Computed values

DFT (r2SCAN) gives Cu₃GeO₅ in P2/m, no. 10 a ΔEf of -1.10 eV per atom.
DFT (r2SCAN) predicts that the (310) surface of Cr4TcMn5H10 in P4/m has an electron work function of 4.05 eV.
DFT (r2SCAN) gives skutterudite CoAs₃ in Im-3, no. 204 a volume per atom of 17.2 Å³/atom. Experimentally, it has a volume of 17.26 Å³/atom (diffraction).
DFT (r2SCAN) gives CrGe₄ in P-3m1, no. 164 a ΔEf of 0.03 eV per atom.
DFT (r2SCAN) predicts that Fe6Pd in C2/m has a maximum local magnetic moment of 3.00 μB, a saturation magnetization of 2.31 T, a modulus of the electron spin polarization P(EF) of 39 % and an energy advantage of parallel spin alignment over the best alternative arrangement of 128 meV per magnetic atom.
r²SCAN+rVV10 gives OsSe₆ in C2, no. 5 a ΔEf of -0.07 eV per atom.
hybrid DFT (HSE06) gives Sr₂Be₃Sc₂B₂O₁₁ in I-4m2, no. 119 a calculated bandgap of 5.67 eV.
r²SCAN+rVV10 predicts that Ga₂C in C2, no. 5 has a magnetization M of 0.00 μ_B/atom.
r²SCAN+rVV10 predicts that TiTaBi₂ in Cmce, no. 64 has a ΔEf of -0.10 eV per atom.
DFT (r2SCAN) predicts that Sr₂GeO₃ in P-1, no. 2 has a theoretical density of 4.50 g/cc, an energy above the convex hull of competing phases of 205 meV atom⁻¹ and a cohesive energy of 5.05 eV per atom.
DFT (r2SCAN) predicts that Mn₂TiO₆ in Pmn2₁, no. 31 has a shear modulus μ of 91 GPa and a modulus of elasticity in tension of 234 GPa.
DFT (r2SCAN) gives FeRuSi2 in P21 a theoretical density of 7.21 g/cc, an energy above the convex hull of competing phases of 28 meV atom⁻¹, a cohesive energy of 5.53 eV per atom and a density of states at the Fermi level of 0.38 per eV per atom.
an optimally tuned hybrid (PBE-based) predicts that Bi₂OS₂ in P4/nmm, no. 129 has a tuned short-range Hartree–Fock exchange fraction of 22.5 % and a WF spread Ω for the orbital used to tune the hybrid of 2.84 Å².
DFT (r2SCAN) gives LaCo₄Ge₆ in I-42m, no. 121 a B0 of 137 GPa.
r²SCAN+rVV10 predicts that PtCu₂P₂ in I4/mcm, no. 140 has a theoretical density of 8.75 g/cc, an energy above the convex hull of competing phases of 310 meV atom⁻¹, a cohesive energy of 4.46 eV per atom and a density of states at the Fermi level of 0.19 per eV per atom.
hybrid DFT (HSE06) predicts that Zr3N4 in C2/m has a calculated direct band gap of 1.73 eV. Measurements on Zr3N4 (cubic (c-Zr3N4), I-43d) find a band gap of 1.6 eV.
DFT (r2SCAN) gives h-DyFeO₃ a ΔEf of -2.82 eV per atom. In experiments on DyFeO3 (Pnma), the formation enthalpy is -1379 kJ/mol, or -2.858 eV/atom (compiled experimental thermochemistry).
r²SCANh gives Ba2CrMnRu2H12 in Pc a calculated bandgap of 1.93 eV.
DFT (r2SCAN) gives the (100) surface of ScTi2N in Cmmm a surface energy σ of 1.66 J/m².
hybrid DFT (HSE06) gives Hg₂W₉O₂₇ in P-62m, no. 189 a maximum local magnetic moment of 0.17 μB and a saturation magnetization of 0.02 T.
r²SCAN+U gives Ni₃(PO₄)₂ in P2₁/c, no. 14 a weight fraction released as O₂ in the first step of 4.4 %.
r²SCAN+rVV10 predicts that Ru3Te5 in R-3m has a magnetization M of 0.00 μ_B/atom.
r²SCAN+rVV10 gives ZnInPTe in P3m1 a B0 of 60 GPa.
DFT (r2SCAN) predicts that Ti₂Ru₂Si in C2/m, no. 12 has a volume per atom of 14.2 Å³/atom.
r²SCAN+rVV10 gives PbAu₂O₅ in P1, no. 1 a ΔEf of -0.50 eV per atom.
r²SCAN+rVV10 gives PtV2Te3 in Cm a magnetization M of 0.00 μ_B/atom.
DFT (r2SCAN) predicts that Co₃WN₅ in P3m1, no. 156 has a theoretical density of 7.72 g/cc, an energy above the convex hull of competing phases of 96 meV atom⁻¹, a cohesive energy of 5.19 eV per atom and a density of states at the Fermi level of 0.24 per eV per atom.
DFT (r2SCAN) gives TiMnSb in P4/nmm, no. 129 a shear modulus μ of 42 GPa and a modulus of elasticity in tension of 109 GPa.
r²SCAN+rVV10 predicts that AlSnAsO₄ in P2₁/c, no. 14 has a calculated direct band gap of 3.06 eV.
DFT (r2SCAN) predicts that Ti₂GaN in P6₃/mmc, no. 194 has a theoretical density of 5.78 g/cc, an energy above the convex hull of competing phases of -41 meV atom⁻¹, a cohesive energy of 5.57 eV per atom and a density of states at the Fermi level of 0.41 per eV per atom. Experimentally, it has a density of 5.75 g/cm³ (hexagonal, calculated from lattice parameters).
DFT (r2SCAN) gives Fe₄Ni₄N in I4/mmm, no. 139 a B0 of 195 GPa.
r²SCAN+rVV10 gives Sn₂SiO₆ in P2₁, no. 4 a ΔEf of -2.27 eV per atom.